DFT results

compound & symmetry & functional & result & lab value \\
\hline
Sc2Ni2Cu & No. 127 & r2SCAN meta-GGA & 400–700 nm absorption cross section per volume of a sphere in water in the small-particle limit 17 μm²/μm³; 700–1350 nm absorption cross section per volume of a sphere in water in the small-particle limit 5.3 μm²/μm³ & - \\
ErNiGa4 & No. 63 & r2SCAN meta-GGA & modulus of elasticity in shear 53.3 GPa; Young's modulus (Y) 136 GPa; Poisson's ratio ν 0.28; D_calc 8.46 g/cc; bulk modulus B 101 GPa; A^U 0.34 & - \\
rubidium guanidinate & No. 62 & GW (G0W0@r²SCAN) & theoretical Eg^dir 6.62 eV; spectral weight of the quasiparticle peak at the VBM 0.79; Z_CBM 0.85; theoretical band gap in the presence of spin-orbit coupling 6.62 eV; theoretical Eg^dir (with SOC) 6.62 eV & - \\
InSbTe2 & No. 166 & r²SCAN+rVV10 & modulus of elasticity in shear 25.3 GPa; Young's modulus (Y) 62.6 GPa; Poisson's ratio ν 0.24; D_calc 6.52 g/cc; bulk modulus B 39.5 GPa; A^U 3.4 & - \\
Mn3Cr3Te2O16 & No. 1 & HSE06 hybrid DFT & theoretical Eg^dir 1.68 eV & - \\
Rb2ZrW3O12 & No. 166 & r2SCAN meta-GGA & me* (DOS) 5.5 m_0; effective conduction band density of states (300 K) 3.2e+20 cm^-3; E_CB2 − E_CB1 0.00 eV; effective mass of a hole (m*h) 2.9 m_0; hole density-of-states effective mass 11 m_0; effective density of states in the valence band at 300 K 8.5e+20 cm^-3 & - \\
Cs2KPuO5 & No. 71 & r²SCAN+U & n(Cs 5p) per atom summed over filled states 5.9; barycentre of the filled part of the Cs 5p band referenced to the valence band edge Ev -7.57 eV; n(K 3p) per atom summed over filled states 6.0; barycentre of the filled part of the K 3p band referenced to the valence band edge Ev -12.60 eV; n(Pu 6d) per atom summed over filled states 1.7; barycentre of the filled part of the Pu 6d band referenced to the valence band edge Ev -3.05 eV & - \\
MgNiGa2 & No. 63 & r2SCAN meta-GGA & 400–700 nm absorption cross section per volume of a sphere in water in the small-particle limit 14 μm²/μm³; 700–1350 nm absorption cross section per volume of a sphere in water in the small-particle limit 4.8 μm²/μm³ & - \\
La11Ni4Ge6 & No. 12 & r2SCAN meta-GGA & modulus of elasticity in shear 26.3 GPa; Young's modulus (Y) 68.8 GPa; Poisson's ratio ν 0.31; D_calc 6.58 g/cc; bulk modulus B 58.3 GPa; A^U 0.44 & - \\
Mg2RhPd & No. 123 & r2SCAN meta-GGA & ε2^inter(0.5 eV) 24; ε2^inter(0.75 eV) 21; ε2^inter(1 eV) 23; ε2^inter(1.25 eV) 27; ε2^inter(1.5 eV) 27; ε2^inter(2 eV) 18 & - \\
Mg2TiRh4Ga & P4/mmm & r2SCAN meta-GGA & electronic DOS at the Fermi energy 0.23 per eV per atom & - \\
Cs2Ce3Br8 & No. 2 & r²SCAN+U & average volume per atom 41.4 Å³ per atom & - \\
K2Cu(SeO3)2 & No. 12 & r²SCAN+U & abs(CQ) for Cu 80.3 MHz; highest nuclear quadrupole resonance frequency of copper 40.1 MHz; electric field gradient Vzz at Se -34.5 ×10²¹ V/m²; (Vxx − Vyy)/Vzz at the Se site 0.12 & - \\
potassium hexabromoosmate(IV) & No. 139 & r²SCAN+rVV10 & electron band mass 4.00 m_0 & - \\
Sr2Ca3Mg & No. 65 & r2SCAN meta-GGA & reflectance (λ = 450 nm) 59 %; reflectance (λ = 550 nm) 69 %; reflectance (λ = 633 nm) 75 %; reflectance (λ = 650 nm) 75 % & - \\
K3InF6 & No. 201 & r2SCAN meta-GGA & average volume per atom 18.0 Å³ per atom & K3InF6 (Fd-3): volume 17.36 Å³/atom (diffraction) \\